Calculated properties

PET-OMat-S (machine-learned potential) predicts that ordered HgS₀.₄Se₀.₆ in I4̄m2 has a volume per atom of 29.3 Å3/atom.
TM gives Y2In2Se in R-3m a volume per atom of 25.1 Å3/atom.
SCC-DFTB (tight binding) predicts that silicon in C2/m has a volume per atom of 21.2 Å3/atom. In the lab, Si (Fd-3m) shows a volume of 20.02 Å³/atom (diffraction).
mBEEF predicts that wurtzite CdS in P63mc (at 6 GPa) has a volume per atom of 23.7 Å3/atom. In experiments on CdS (P63mc) at ambient pressure, the volume is 25.12 Å³/atom (diffraction).
PBEsol predicts that EuLaPt₂Zn₂ in P3̄m1 has a volume per atom of 21.1 Å3/atom.
PET-MAD-S 1.6 (machine-learned potential) predicts that La4Ru4Si3Ge in I4mm (at 1.5 GPa) has a volume per atom of 21.1 Å3/atom.
r²SCAN+SOC gives Ti₄ZnPt in Cmmm a volume per atom of 15.9 Å3/atom.
PBEsol predicts that Hf2Sn in P63/mmc has a volume per atom of 20.8 Å3/atom.
HSE06+D3 predicts that IBr3 in P-1 (at 3 GPa) has a volume per atom of 30.2 Å3/atom.
r²SCAN+SOC predicts that CdInGaSe₂Te₂ in C2 (at 3 GPa) has a volume per atom of 29.0 Å3/atom.
PBEsol predicts that Mg2Sc2Ni in I4/mmm (+1% biaxial strain in the (001) plane) has a volume per atom of 19.9 Å3/atom.
r2SCAN gives Cd5SSe2Te2 in R3m a volume per atom of 24.4 Å3/atom.
r2SCAN gives NbAs in I41md (-2% biaxial strain in the (110) plane) a volume per atom of 17.0 Å3/atom. In experiments on unstrained NbAs (I41md), the volume is 17.39 Å³/atom (diffraction).
r2SCAN predicts that rhodium aluminide in P4/mmm has a volume per atom of 13.2 Å3/atom.
PBEsol predicts that BaFeCoP2 in I-4m2 has a volume per atom of 17.1 Å3/atom.
SevenNet-0 (machine-learned potential) predicts that InAl3AsSb3 in Cm (+1% biaxial strain in the (001) plane) has a volume per atom of 29.9 Å3/atom.
PET-OMAD-S+D3(BJ) (machine-learned potential) gives GaAsS₄ in I4̄ (remark: doubtful: it relaxed to a cell whose proportions differ from the given one's by over 8%) a volume per atom of 21.1 Å3/atom.
rSCAN predicts that CaScTaIr2 in I-4m2 has a volume per atom of 21.0 Å3/atom.
r2SCAN gives ZrAgGa in F4̄3m a volume per atom of 20.4 Å3/atom.
r²SCAN+D3(BJ) predicts that CsZnSbBr₄Cl₂ in C2 has a volume per atom of 35.9 Å3/atom.
PET-OMAD-S+D3(BJ) (machine-learned potential) predicts that fluorosulfuryl azide in Cc (at 1.5 GPa) has a volume per atom of 12.7 Å3/atom.
r2SCAN gives Ba4OSe3 in R-3m a volume per atom of 32.2 Å3/atom.
HISS+SOC predicts that tetragonal silver indium selenide has a volume per atom of 27.8 Å3/atom. Experiment gives AgInSe2 (I-42d) a volume of 27.00 Å³/atom (diffraction).
LDA gives scandium tantalate in I4̄m2 (-2.25% uniaxial strain along [001]) a volume per atom of 12.6 Å3/atom.
SCAN+rVV10 gives B₄P₂AsSb in Amm2 (at 10 GPa) a volume per atom of 12.8 Å3/atom.
r2SCAN gives In2PAs in R3m a volume per atom of 27.1 Å3/atom.
LDA predicts that SrAuO₂ in C2/m has a volume per atom of 14.9 Å3/atom.
LDA predicts that MgB₂C₂ in I4/mcm has a volume per atom of 8.8 Å3/atom.
r2SCAN gives ScAgTe2 in P-421m a volume per atom of 27.0 Å3/atom.
LDA predicts that Ag₂CuMg in Pmm2 has a volume per atom of 15.2 Å3/atom.
PET-OMat-S (machine-learned potential) predicts that ceria (CeO2) in Fm-3m has a volume per atom of 13.6 Å3/atom. In the lab, it shows a volume of 13.19 Å³/atom (295 K, diffraction).
r2SCAN predicts that KNa3Cu2As2 in Pm has a volume per atom of 22.6 Å3/atom.